Formula & Space group & Case & Theory & Remark & Result & experiment \\
\hline
CuZnHgBSe4 & I-4 & -0.5% uniaxial strain along [100] & DFT-r2SCAN & - & orientationally averaged effective hole mass (harmonic average) 0.386 m0; strain-induced change in total energy 0.105 meV/atom; uniaxial normal stress (compression negative) -0.290 GPa & - \\
tetragonal beta-bismuth sesquioxide & - & - & MN12-L & - & electron effective mass 0.35 m0 & - \\
4H-GeC & P63mc & - & DFT-HSE06 & - & electron effective mass 0.35 m0 & - \\
molybdenum(VI) sulfide & P63 & - & PBE0 & - & calculated bandgap 1.52 eV & - \\
ReMo2PtTe8 & P2/m & - & DFT (LDA) & doubtful: it includes the strain energy of another functional's geometry & formation energy per atom 0.00 eV/atom & - \\
MnGa4 & Im-3m & +2% biaxial strain in the (110) plane & LDA (VWN) & not the ground state & calculated bandgap 0.00 eV & unstrained MnGa4 (Im-3m): band gap 0 eV (a metal, no gap) \\
Sc3NbCo4 & P4/mmm & - & DFT-PBEsol & - & average volume per atom 14.5 A^3/atom & - \\
Mg2TaO3 & P-3m1 & - & DFT-r2SCAN & - & density of states within about 0.2 eV of the Fermi energy 0.141 states/eV per atom; Hill shear modulus 127.1 GPa; Hill Young's modulus E_H 318.1 GPa; elastic stiffness coefficient c11 383.9 GPa; elastic stiffness coefficient c12 184.7 GPa; elastic stiffness coefficient c13 84.81 GPa & - \\